crystal & space group & expt. & functional & E_f [eV atom⁻¹] \\
\hline
orthorhombic Ca9Cu7Ag2 & Pmmm, No. 47 & - & r2SCAN & -0.09 \\
rhombohedral La2Co2As & R-3m, No. 166 & - & PBE & -0.58 \\
monoclinic Co2SnO5(OH) & Cm, No. 8 & - & PBE & -1.07 \\
orthorhombic Y2Cu2O5 & P2_12_12, No. 18 & Y2Cu2O5 (Pna21): formation enthalpy -2210 kJ/mol (powder, 298.15 K) & r2SCAN & -2.46 \\
SrBiF7 & P21 & - & r2SCAN & -2.76 \\
rhombohedral ordered K0.5Na0.5Cu2P & R3m, No. 160 & - & HSE06 & -0.26 \\
Fe5Al & C2/m & - & r2SCAN & -0.14 \\
orthorhombic lithium manganese dioxide & Pmmn, No. 59 & formation enthalpy -839.4 kJ/mol (powder, 300 K) & r²SCANh & -2.21 \\